PBEsol run on SrCaRuCuZn6 (space group #8) (remark: doubtful: the cell and its end members may not have kept one structure) finished: ΔH_mix relative to Sr2RuCuZn6 (C2/m) and Ca2RuCuZn6 (C2/m) = 1.152 meV atom⁻¹
rev-vdW-DF2 run on W3S5Te (space group #8) finished: heat of formation = -0.80 eV/atom
PBEsol run on Y6Ge2SbSe3 (space group #2), sulfur substituting for selenium (site 2 of 2), 1/12 substitution finished: average DOS within approximately ±0.4 eV of the Fermi level = 0.246 states/eV per atom
PBEsol run on WTiSiGe3 (space group C2), neutral Ge vacancy (next to 7 Ge, 2 Si, 2 Ti and 3 W), 36-atom cell, from the pure elements finished: formation enthalpy = 0.85 eV
HSE03 run on Ca2AsH (space group #129), (100) facet, 8.7-Å-thick slab (remark: doubtful: it includes the strain energy of another functional's geometry) finished: surface energy γ = 0.60 J m-2
PBEsol run on Ca2IrGaO6 (space group #12), germanium substituting for gallium, 1/4 substitution finished: energy of substitution = 0.09 eV
r2SCAN+rVV10 run on Mo2RuNi (space group #123) finished: average DOS within approximately ±0.4 eV of the Fermi level = 0.634 states/eV per atom
GFN1-xTB (tight binding) run on Ru16SiGe (space group #12) finished: cell volume per atom = 14.1 Å³ per atom
HISS run on Cu8Sb, (110)-oriented film, ca. 11 Å thick, outermost copper exchanged for manganese finished: calculated band gap E_g = 0.00 eV
r2SCAN+SOC run on InGa4P4As (space group #44), germanium substituting for gallium (site 3 of 4), 1/12 substitution (remark: doubtful: it includes the strain energy of another functional's geometry) finished: energy of substitution = 1.86 eV
PBEsol run on Mn3SnC (space group #221) finished: average DOS within approximately ±0.4 eV of the Fermi level = 0.812 states/eV per atom, DOS spin polarization near E_F = -29.81 %, largest local magnetic moment (spin contribution) = 0.965 μ_B; vs expt.: ordered moment 2.4 μB (cubic antiperovskite, powder, for Mn, neutron diffraction)
PET-OMat-S (machine-learned potential) run on La3Pt3Ni (space group #44) finished: K_0 = 84 GPa